Calculated properties

compound & space group & method & average volume per atom [Å3/atom] & experiment \\
\hline
La47Ni15ZnC & Cm & r2SCAN meta-GGA & 29.9 & - \\
KNH2 & P21/m & r2SCAN meta-GGA & 13.1 & volume = 13.86 Å³/atom (diffraction) \\
Hf2ZrO5S & P21/c & r2SCAN+rVV10 & 12.2 & - \\
Ni3BeSi2 & P-3m1 & r2SCAN meta-GGA & 10.2 & - \\
SrMgSbCl & P63mc & r2SCAN+rVV10 & 30.9 & - \\
GaTiTeSeSCl & P-3m1 & r2SCAN+D4 & 25.2 & - \\
Sc2GeTe & Cmcm & r2SCAN meta-GGA & 22.3 & - \\
Zn3Mo2O9 & P21/m & r2SCAN meta-GGA & 14.6 & volume = 14.68 Å³/atom (diffraction) \\
Ta2CoIr3 & I41md & r2SCAN meta-GGA & 14.7 & - \\
Ca15Sn(CN2)16 & R-3m & B3LYP & 15.0 & - \\
MgHf3Zn2Al18 & Pmm2 & r2SCAN meta-GGA & 16.5 & - \\
AgAlSi2As4 & I-4 & r2SCAN meta-GGA & 22.3 & - \\
Cu3Zr8N12 & R-3m & r2SCAN meta-GGA & 13.8 & - \\
CoNbO4 & I41md & r2SCAN meta-GGA & 10.2 & CoNbO4 (C2/m): volume = 11.76 Å³/atom (diffraction) \\
SrHfN2 & P4/nmm & r2SCAN meta-GGA & 16.7 & - \\
scheelite lutetium phosphate & - & r2SCAN meta-GGA & 10.4 & LuPO4 (I41/amd): volume = 11.44 Å³/atom (298 K, diffraction) \\